Calculated properties

Q: What does PET-OMAD-S (machine-learned potential) give for GaInAsP in Pmm2?
A: The bulk modulus is 64 GPa.

Task: estimate the CHGNet 0.3.0 (machine-learned potential) result for kesterite-type SnCu2MgS4 (+1.5% [001] uniaxial strain).
Answer: volume 21 Å^3/atom

Task: estimate the DFT-PBEsol result for TiZrO4 in Cmmm (on the lattice of HfZrO4) (remark: without LO-TO splitting).
Answer: highest-frequency Γ mode without LO–TO splitting 695 cm-1
In the lab, unstrained TiZrO4 (alloy, Pbcn) shows a highest zone-centre phonon of 799 cm⁻¹ (Raman spectroscopy).

Q: What does DFT-PBE give for AlInSe3 in R-3c?
A: The unit-cell edge length a is 6.797 angstrom, the lattice constant c is 17.68 angstrom, the theoretical density is 5.334 g cm⁻³ and the average nearest-neighbor distance is 2.585 angstrom.

Task: estimate the DFT (LDA) result for RuNiGeSi in Pmn21 (-2% uniaxial strain along [100]).
Answer: computed VBM–CBM gap 0.0 eV

Task: estimate the SevenNet-l3i5 (machine-learned potential) result for tetragonal perovskite TiBaO3 (-0.8% [001] uniaxial strain).
Answer: volume 13 Å^3/atom
Experimentally, unstrained TiBaO3 (P4mm) has a volume of 12.86 Å³/atom (diffraction).

Task: estimate the DFT-PBE result for double perovskite AlSr2SbO6 (pressurized to 10 GPa).
Answer: unit-cell edge length a 7.720 angstrom, theoretical density 6.064 g cm⁻³, average nearest-neighbor distance 2.067 angstrom, shortest Sb–neighbor distance in the first coordination shell 1.969 angstrom, longest Sb–neighbour distance in the first coordination sphere 1.969 angstrom and ΔV/V_0 -5.551 %

Task: estimate the PET-OMAD-S+D3(BJ) (machine-learned potential) result for Ge5SiN8 in R-3m.
Answer: volume 9 Å^3/atom

Task: estimate the LAK result for Sn8AuPd in C222.
Answer: computed VBM–CBM gap 0.0 eV

Task: estimate the DFT-PBE result for SnHfPb2O6 in I4/m.
Answer: volume 14 Å^3/atom

Q: What does DFT (LDA) give for Ni2Ir4Fe3Si3 in P-3m1?
A: The net magnetic moment μ is 0.8 μ_B/atom.

Q: What does DFT-r2SCAN give for CaCuP in P63/mmc (+1% biaxial strain in the (0001) plane)?
A: The volume is 19 Å^3/atom.

Task: estimate the PBE0@PBE result for Na4SiCS6 in C2.
Answer: computed lowest direct bandgap 3.521 eV

Q: What does SevenNet-0 (machine-learned potential) give for B5AlSb6 in Cm?
A: The Debye temperature Θ_D from the average sound velocity is 295.5 K.

Task: estimate the AM05 result for Pb5Se3Te2 in C2/m ((001) in-plane biaxial strain of +1%).
Answer: computed lowest direct bandgap 0.544 eV

Task: estimate the DFT-PBEsol result for NbLiSO in P222_1.
Answer: density of states within about 0.4 eV of the Fermi energy 0.448 states/eV per atom